First-principles data

The (100) surface plane of monoclinic intermetallic Co2AgCu4 (C2/m) (15.8 Å slab) was studied in vdW-DF-C09, where its density of states N(E) averaged over approximately EF ± 0.2 eV equals 0.786 states/eV per atom, its electron spin polarization in an energy window around EF equals -62.14 % and its max. atomic spin moment ms equals 1.708 Bohr magnetons.
monoclinic CuClBr (Cm) was studied in PBE+D3(BJ), where its lattice constant a equals 7.076 Å, its unit-cell edge length b equals 3.383 Å, its cell length c equals 6.586 Å, its theoretical density equals 4.333 g/cm3, its average nearest-neighbor distance equals 2.332 Å and its β (conventional cell) equals 119.6 degrees.
Within DFT (LDA), the Ga_Si defect (site 2 of 2) in α-Si3N4 (P31c) (1 out of 12) is found to have a calculated largest gap near EF of 4.335 eV and a calculated gap between the highest occupied and lowest unoccupied levels of 0.000 eV. When undoped Si3N4 (P31c) is measured, the optical gap is 5.6 eV (powder, diffuse reflectance edge).
Within DFT (r2SCAN), the (010) surface of RbAuI3 (C2/m) (11.8 Å film) is found to have a surface formation energy of 0.13 J m⁻².
The (001) surface plane of monoclinic PdSeS (P21/c) (5.7 Å slab) was studied in DFT-PBEsol, where its surface formation energy equals 0.59 J m⁻².
Within DFT (r2SCAN), the B_Si defect (site 1 of 2) in tetragonal ordered Sn0.1Si0.4Ge0.5 (I-4m2) (1 out of 12) is found to have an energy of substitution of 0.95 eV.
An ultrathin sheet of rhombohedral Bi2SeTe2 (R3m) (2-layer stack) was studied in hybrid DFT (HSE06) (remark: doubtful), where its electron affinity (EA) equals 5.07 eV.
monoclinic GeBiSbTe4 (P21/m) was studied in DFT (LDA), where its electron effective mass m* equals 0.11 m_e.
The (001) surface of PdSi (P213) (4.9 Å film) was studied in WC, where its calculated energy gap equals 0.00 eV. Measurements on bulk PdSi (B31, Pnma) find a band gap of 0 eV (a metal, no gap).
Within DFT-PBE, the (001) surface plane of orthorhombic titanium molybdenum silicide Ti2MoSi6 (C222) (19.6 Å slab) is found to have an average nearest-neighbor distance of 2.560 Å, a vertical distance between the film's topmost and bottommost nuclei of 17.52 Å and a closest atom–atom distance of 2.543 Å.
The (010) surface of GeSi3O8 (Immm) (9.0 Å film) was studied in DFT (LDA) (remark: doubtful: it includes the strain energy of another functional's geometry), where its surface formation energy equals 1.66 J m⁻².
Within GFN1-xTB (tight binding), the B_As[0] defect in c-BAs (54 atoms per supercell) is found to have a calculated largest gap near EF of 1.190 eV and a calculated gap between the highest occupied and lowest unoccupied levels of 0.000 eV. Measurements on undoped BAs (cubic (zinc blende), F-43m) find a band gap of 1.82 eV (single crystal, 300 K, UV-visible absorption).
Within DFT (r2SCAN), an ultrathin sheet of β-GaSe (P63/mmc) (3-layer stack) is found to have a calculated direct band gap of 1.894 eV. In experiments on bulk GaSe (P63/mmc), the smallest direct gap is 1.97 eV (powder, diffuse reflectance).
The V_Nb[0] defect in A15 GaNb3 (Pm-3n) (32 atoms per supercell) was studied in DFT (r2SCAN), where its average displacement of first-nearest-neighbor atoms away from the defect site equals 0.004 Å and its greatest distance moved by any host atom equals 0.228 Å.
fluorite-type CuAl2 was studied in MACE-MPA-0 (machine-learned potential), where its volume per atom equals 16.2 Å³ per atom. Experimentally, CuAl2 (I4/mcm) has a volume of 14.96 Å³/atom (diffraction).
The (110) surface plane of orthorhombic ZrGeTe4 (Cmc21) (3.8 Å slab) was studied in DFT (LDA), where its calculated energy gap equals 1.08 eV. In the lab, ZrGeTe4 (Cmc21) shows an optical gap of 0.5 eV (roughly, an indirect gap, at room temperature, from a Tauc plot, on bulk flakes).
Within DFT-PBE, the Cu_i[0] defect in InTlS2-II (28-atom supercell, elemental reference states) (remark: doubtful: it includes the strain energy of another functional's geometry) is found to have an E_f of 1.76 eV.
monoclinic GeSi2 (C2/m) was studied in DFT-PBE, where its lattice constant a equals 13.04 Å, its unit-cell edge length b equals 3.938 Å, its cell length c equals 5.562 Å, its theoretical density equals 3.311 g/cm3, its average nearest-neighbor distance equals 2.386 Å and its β (conventional cell) equals 115.2 degrees.
Cd4S2SeTe (Cm) was studied in DFT (r2SCAN), where its electron effective mass m* equals 0.12 m_e.
The (100) surface plane of tetragonal ZrO2 (3.6 Å slab) was studied in DFT-PBEsol, where its electron affinity (EA) equals 2.77 eV. Measurements on ZrO2 (phase not stated) find an electron affinity of 2.5 eV.
CaF2-type CoSi2 was studied in DFT-PBE, where its lattice constant a equals 5.358 Å, its theoretical density equals 4.970 g/cm3, its average nearest-neighbor distance equals 2.320 Å and its closest atom–atom distance equals 2.320 Å. Experiment gives CoSi2 (Fm-3m) a = 5.365 Å (fluorite, 298 K) and a density of 4.95 g/cm³ (cubic).
The (0001) surface plane of hexagonal intermetallic Mn3Sn (P63/mmc) (4.2 Å slab) was studied in DFT-PBEsol, where its magnetic moment equals 2.08 μB per atom.
Within PBE+D3(BJ), an ultrathin sheet of monoclinic ordered Hf0.5Zr0.5Se2 (C2/m) (4-layer stack) is found to have a calculated energy gap of 0.24 eV.
Within DFT-PBE, the V_C[0] defect (next to 1 Nb and 5 Ta) in tetragonal tantalum niobium carbide Ta2NbC3 (I4/mmm) (30-atom supercell, elemental reference states) is found to have an E_f of 0.57 eV.